First-principles data

Compound & Symmetry & Method & Average volume per atom [Å3/atom] & expt. \\
\hline
Ca2SnO4 & Pbca & r²SCAN & 13.5 & Ca2SnO4 (Pbam): volume 13.02 Å³/atom (diffraction) \\
orthorhombic Ni$_3$Ga$_2$Al intermetallic & #19 & r²SCAN & 12.1 & - \\
cubic BaCaAlTaO$_6$ & #216 & r²SCAN & 12.0 & - \\
La2CoMnO6 & P21/c & r2SCAN+U & 11.8 & - \\
rhombohedral Lu$_5$In$_5$Te$_8$Se$_2$ & #166 & r²SCAN & 32.0 & - \\
orthorhombic Sc$_5$Os$_2$In$_4$ intermetallic & #55 & r2SCAN+rVV10 & 20.3 & - \\
hexagonal magnesium beryllium aluminum boride (MgBeAl$_3$B$_7$) & #187 & r²SCAN & 8.9 & - \\
cubic Ba$_4$Pt$_3$Si$_{16}$P$_4$ & #218 & r²SCAN & 20.3 & - \\